DFT results

MACE-MPA-0 (machine-learned potential) gives a neutral vacancy on the Ti sublattice (site 3 of 3) in orthorhombic TaTi<sub>3</sub>Si<sub>4</sub> in Pmmm (pure-element reservoirs, 32-atom supercell) an E<sub>form</sub> of 1.72 eV.
PET-OMat-S (machine-learned potential) predicts that HgTe in F-43m has an atomic volume of 37.1 Å^3/atom. As measured, HgTe (F-43m) has a volume of 34.01 Å³/atom (diffraction).
MACE-MPA-0 (machine-learned potential) gives rhombohedral Al<sub>2</sub>CS in R3m an atomic volume of 15.6 Å^3/atom.
optB86b-vdW predicts that an atomically thin sheet of trigonal Ga<sub>2</sub>TeSe in P-3m1 (3 ML) (remark: doubtful) has an ionisation energy of 4.99 eV.
LDA predicts that cubic silver(111) in Fm-3m (film thickness 12.0 Å) (remark: doubtful: the differences between the cells may be largely numerical noise or rounding) has a DOS within ~0.2 eV of E<sub>F</sub> of 0.289 states/eV per atom.
PBEsol gives rhombohedral Hf<sub>4</sub>WC<sub>5</sub> in R-3m a DOS within ~0.4 eV of E<sub>F</sub> of 0.215 states/eV per atom.
PBE+D3(BJ) predicts that trigonal MoVS<sub>4</sub> in P-3m1 has a DOS within ~0.4 eV of E<sub>F</sub> of 0.267 states/eV per atom, a spin polarization P close to the Fermi level of -19.07 % and a maximum atom-resolved spin moment of 0.711 Bohr magnetons.
PBE predicts that neutral Na on the Rb site in monoclinic RbNaH<sub>2</sub>O<sub>2</sub> in Pm (pure-element reservoirs, 48-atom supercell) has an E<sub>form</sub> of 0.09 eV.
PBEsol gives the (010) surface of SnSiO4 in P21/c (9.1 Å film) an ionisation energy of 7.83 eV.
PBEsol predicts that orthorhombic CoNiGeSi(110) in Pmm2 (film thickness 6.7 Å) has a vacuum work function of 4.78 eV.
PBEsol gives Hf on the Zn site in β′-CuZn (site fraction 1/16) a DOS within ~0.4 eV of E<sub>F</sub> of 0.334 states/eV per atom.
revPBE gives the (10-10) surface of TiS in P63/mmc (11.3 Å film) a vacuum work function of 3.84 eV.
LDA+SOC gives an atomically thin sheet of rhombohedral GeSb<sub>2</sub>Se<sub>2</sub>Te<sub>2</sub> in R3m (1-layer) (remark: doubtful) an electron affinity (EA) of 4.57 eV.
LDA gives neutral W on the Ti site in trigonal TiTaWN<sub>3</sub> in P3m1 (supercell of 24 atoms) a DOS within ~0.4 eV of E<sub>F</sub> of 0.212 states/eV per atom.
PBE predicts that trigonal CuAlNCl in P3m1 has an a of 3.240 Å and a lattice parameter c of 6.255 Å.
LDA predicts that C substituting for P in TiPBr in P3m1 (1 in 9) has a theoretical max. energy gap near E<sub>F</sub> of 1.038 eV and a theoretical E<sub>LUMO</sub> − E<sub>HOMO</sub> of 0.000 eV.
PET-OMat-S (machine-learned potential) gives rhombohedral Zr<sub>3</sub>CN(0001) in R-3 (film thickness 10.5 Å) a γ<sub>surf</sub> of 2.62 J/m^2.
vdW-DF-C09 gives neutral Cu on the Cr site in tetragonal copper thiochromite in I4<sub>1</sub>/amd (supercell of 28 atoms) a DOS within ~0.4 eV of E<sub>F</sub> of 0.462 states/eV per atom, a spin polarization P close to the Fermi level of 57.84 %, a net spin magnetisation per cell of 15.7 Bohr magnetons and a maximum atom-resolved spin moment of 2.529 Bohr magnetons.
PBE0@PBE predicts that the (11-20) surface of MgZnSSe in P3m1 (6.0 Å film) has a theoretical band gap E<sub>g</sub> of 4.38 eV.
PBE+D3 predicts that tetragonal Ga<sub>2</sub>InAsSb<sub>2</sub>(100) in I-4m2 (film thickness 8.3 Å) has a vacuum work function of 4.30 eV.
PBEsol predicts that monoclinic CuMgS<sub>2</sub>(100) in C2/m (film thickness 10.0 Å) has a DOS within ~0.2 eV of E<sub>F</sub> of 0.471 states/eV per atom.
PBE predicts that zirconium carbosulfide MAX phase(11-20) (film thickness 5.1 Å) has a DOS within ~0.2 eV of E<sub>F</sub> of 0.461 states/eV per atom.
PBEsol gives hexagonal Ti<sub>3</sub>S<sub>4</sub> in P6<sub>3</sub>/m a ΔE<sub>f</sub> of -1.61 eV per atom.
PW91 gives trigonal Nb<sub>2</sub>CN in P3m1 a DOS within ~0.2 eV of E<sub>F</sub> of 0.686 states/eV per atom.
PBE predicts that tetragonal ruthenium dioxide(001) in P4<sub>2</sub>/mnm (film thickness 6.2 Å) has a theoretical band gap E<sub>g</sub> of 0.00 eV. Experiment gives bulk RuO2 (rutile, P42/mnm) a band gap of 0 eV (metallic, no gap).
PET-OMat-S (machine-learned potential) gives the (11-20) surface of PbSiGe2 in R3m (10.6 Å film) a γ<sub>surf</sub> of 0.53 J/m^2.
PBEsol predicts that a neutral H interstitial in zinc-blende ZnS in F-43m (32-atom cell) has a net spin magnetisation per cell of 0.926 Bohr magnetons and a maximum atom-resolved spin moment of 0.200 Bohr magnetons.
PBE+D3(BJ) predicts that Si on the Ga site (site 1 of 4) in trigonal Ga<sub>4</sub>Te<sub>2</sub>SeS in P3m1 (site fraction 1/16) has an a of 3.899 Å, a lattice parameter c of 16.00 Å, a doped-site bond distance d<sub>avg</sub>, averaged over the 4 nearest neighbours of 2.541 Å and a volume change per atom of -0.372 %.
PBE gives tetragonal Nb<sub>5</sub>CN<sub>4</sub>(001) in I4/m (film thickness 6.6 Å) a vacuum work function of 3.22 eV.
r²SCAN+rVV10 gives the (010) surface of TiSi in Cmmm (10.3 Å film) a vacuum work function of 3.69 eV.
PW91 predicts that Zn substituting for Cd in Cs2CdSe2O6 in R-3m (1 in 4) (remark: doubtful: it includes the strain energy of another functional's geometry) has a substitution energy E<sub>sub</sub> of 0.01 eV.
PBE+D3(BJ) gives Cl on the S site in trigonal MoSSe in P-3m1 (site fraction 1/8) (remark: doubtful) a net spin magnetisation per cell of 0.119 Bohr magnetons and a maximum atom-resolved spin moment of 0.035 Bohr magnetons.